DFT results

Compound	Symmetry	System	Functional	Remark	Average volume per atom [A^3/atom]	measured
Zr3Co2Cu3 intermetallic	P-62m, no. 189	-	GGA-PBEsol	-	15.2	-
C3 Ge3 Sn4	R3m, no. 160	-	CHGNet 0.3.0 (machine-learned potential)	doubtful: it relaxed to a cell whose proportions differ from the given one's by over 8%	19.9	-
HfZr4Zn intermetallic	P4/mmm, no. 123	-	PET-OMat-S (machine-learned potential)	-	21.7	-
Ni7AuIn4	P-6m2	-	PET-OMat-S (machine-learned potential)	-	14.9	-
F2 O3 S2 Sn1	P3121, no. 152	-	r2SCAN+D3(BJ)	-	15.2	-
Ca2 Cu2 La1 Lu1 Se6	Pm, no. 6	-	HSE06 hybrid DFT	-	24.8	-
MnFeCo2As2 (manganese iron cobalt arsenide)	Pmc21, no. 26	-	MACE-MPA-0 (machine-learned potential)	-	12.9	-
Ti3Sn intermetallic	Pm-3m, no. 221	-	HSE06 hybrid DFT	-	17.8	-
Ta8NbV5 intermetallic	Pm, no. 6	uniaxial strain ε = -1% along [100]	MACE-MPA-0 (machine-learned potential)	-	16.5	-
Co4Ag3	R-3m	+1.5% uniaxial strain along [11-20]	r2SCAN meta-GGA	-	13.8	-
bismuth sulfide	P21/c, no. 14	-	rev-vdW-DF2	doubtful: it relaxed to a cell whose proportions differ from the given one's by over 8%	25.5	Bi2S3 (Pnma): volume = 25.11 Å³/atom (diffraction)
Cl2 F1 La1	R3m, no. 160	8 GPa	r2SCAN+D3(BJ)	-	19.8	-
TiNbCo2Cu	Cmmm	-	PET-OMat-S (machine-learned potential)	-	13.8	-
Hf3Zr3PtPd	R3	-	optPBE-vdW	-	20.3	-
Co4Pt5Cu intermetallic	P4/mmm, no. 123	-	MACE-MPA-0 (machine-learned potential)	-	13.6	-
ThRhSb (thorium rhodium antimonide)	F-43m, no. 216	-	GGA-PBEsol	-	24.4	-
C6H6In2Br2Se4	P-1, no. 2	1 GPa	r2SCAN+D3(BJ)	-	17.0	-
half-Heusler ScAuSn	-	-	r2SCAN meta-GGA	-	22.5	volume = 22.04 Å³/atom (diffraction)
Pt3 S3 Se2 Te1	Cm, no. 8	+1.6% biaxial strain parallel to (001)	GGA-PBEsol	-	20.8	-
SrFeRuO6 (strontium iron ruthenium oxide)	P-31m, no. 162	-	SevenNet-0 (machine-learned potential)	-	13.7	-
Hf3ZrS8 (hafnium zirconium sulfide)	R-3m, no. 166	uniaxial strain ε = +1.2% along [1-100]	SevenNet-l3i5+D3(BJ) (machine-learned potential)	-	22.3	-
TiSTe	P3m1	+3.6% biaxial strain in the (0001) plane	rev-vdW-DF2	-	24.2	-
Mn3Pt intermetallic	P-4m2, no. 115	uniaxial strain ε = -1.6% along [100]	SevenNet-0 (machine-learned potential)	-	12.7	unstrained Mn3Pt (Pm-3m): volume = 14.08 Å³/atom (diffraction)
PbCdSe2 (lead cadmium selenide)	P63mc, no. 186	-	r2SCAN meta-GGA	-	30.5	-
Ti4Co3 intermetallic	R-3, no. 148	-	GGA-PBEsol	-	13.0	-
Sr4Mg4SnGe3 (strontium magnesium tin germanide)	Pm, no. 6	-	r2SCAN meta-GGA	-	26.7	-
Y2Mg3Si2	C2/m	-	GGA-PBEsol	-	21.5	-
Fe1 Sb1 Te1	P21/c, no. 14	uniaxial strain ε = +0.75% along [100]	PET-OMAD-S (machine-learned potential)	-	20.0	-
B19 MoRh	-	uniaxial strain ε = -2.4% along [100]	PET-MAD-S 1.6 (machine-learned potential)	-	14.3	-
AgZn2InSe4 (silver zinc indium selenide)	Pm, no. 6	-	SG4	-	24.8	-
Nd2ScNO3	I4mm	-	GGA-PBEsol	-	13.8	-
Sc4Sb2PSe	P4/mmm	-	GGA-PBEsol	-	21.8	-